First-principles data

r2SCAN meta-GGA run on D03 LaMg₃ finished: average volume per atom = 26 Å3/atom [measured: volume 26.29 Å³/atom (diffraction)]
DFT-LDA run on GaAl₂PAs₂ [P3m1] finished: average volume per atom = 21 Å3/atom
DFT (PBEsol) run on TiWC [R3m] finished: E_form = -0.4 eV per atom
PET-OMAD-S (machine-learned potential) run on Nb finished: bulk elastic modulus = 147 GPa [measured: bulk modulus 163.78 GPa (298 K)]